crystal  symmetry  case  method  remark  volume [Å³ per atom]  expt.
RhAu₈  I4/mmm  -  SOGGA  -  16.3  -
MgCd₂Te₃  Cc  +0.5% strain applied along the [010] axis  r2SCAN meta-GGA  -  34.8  -
Hf₅In₃  Cmmm  -  DFT (PBEsol)  -  21.0  -
In₃GaSe₄  P3m1  -  PET-OMat-S+D3(BJ) (machine-learned potential)  -  28.1  -
MnRhAu  P4/nmm  -  DFT (PBEsol)  -  14.7  -
Ba₃ZrTi₂O₉  Amm2  P = 6 GPa  r2SCAN meta-GGA  -  13.0  -
Au3Cu2  P-3m1  +1.2% uniaxial strain along [11-20]  BEEF-vdW  -  17.6  -
cubic CsPbBr3  Pm-3m  -1.5% uniaxial strain along [001]  DFT (PBEsol)  -  39.9  unstrained CsPbBr3 (Pm-3m): volume = 40.45 Å³/atom (diffraction)
GeS2  I-42d  +1% biaxial strain in the (100) plane  DFT-LDA  -  22.0  unstrained GeS2 (I-42d): volume = 22.88 Å³/atom (diffraction)
CrRh₂Se₄  C2/m  parallel (FM) spin order  DFT (PBEsol)  -  17.9  -
Fr₂PdF₆  Fm3̄m  -  HSE06 hybrid DFT  -  22.4  -
Rb₂BaPb₂Te₄  C2/m  -  PET-OMat-S (machine-learned potential)  -  43.9  -
1T''-NbTe₂  -  +1.5% strain applied along the [010] axis  DFT (PBEsol)  -  25.4  unstrained NbTe2 (C2/m): volume = 26.20 Å³/atom (diffraction)
Co₇Ni₅  Pmm2  +3% strain applied along the [001] axis  HSE06 hybrid DFT  doubtful  11.9  -
InAl₄As₄Sb  R3m  -  GFN1-xTB (tight binding)  -  23.2  -
TmCo₂InSn  P4/nmm  -  DFT (PBE)  -  19.0  -
Sr₅Ba  P4/mmm  -  DFT (PBEsol)  -  52.3  -
NaMgBiI6  P312  -  HSE06 hybrid DFT  -  40.4  -
Ga2Al3O8  C2/m  -1% uniaxial strain along [100]  DFT (PBEsol)  -  9.7  -
Pt₂Cu  Fd3̄m  -  DFT-LDA  -  15.6  -
Co₄Ni  Immm  -0.8% (100) biaxial strain  EAM (force field)  -  11.5  -
fluorite-type PtAl₂  Fm3̄m  -  r2SCAN meta-GGA  -  17.1  volume = 17.20 Å³/atom (diffraction)
antiperovskite Ca3SnO  Pm-3m  +1.5% uniaxial strain along [111]  r2SCAN meta-GGA  -  22.7  unstrained Ca3SnO (Pm-3m): volume = 22.59 Å³/atom (diffraction)
CoCuIn  I4mm  P = 4 GPa  BEEF-vdW  -  14.2  -
LiYbAg₂Sb₂  P3̄m1  -1.5% (0001) biaxial strain  DFT (PBEsol)  -  21.0  -
HgCd₇S₆Se₂  P3m1  -  PBEsol+U  -  25.7  -
Ga₂Al₂NP₃  Cm  +1% (100) biaxial strain  GFN1-xTB (tight binding)  -  19.7  -
Cu₂In₂S₃Te  C2  -  MACE-MPA-0+D3(BJ) (machine-learned potential)  -  23.0  -
W3CrO12  Cm  at 20 GPa  PET-OMat-S (machine-learned potential)  -  12.8  -
Nb₃B₄  Immm  -  PET-MAD-S 1.6 (machine-learned potential)  -  10.5  volume = 10.97 Å³/atom (diffraction)
Zr₂Sn₃Se₁₀  C2/m  +1.6% strain applied along the [010] axis  rev-vdW-DF2  -  26.3  -
BeCu₂PbSe₄  I4̄2m  -  PET-OMAD-S (machine-learned potential)  -  21.6  -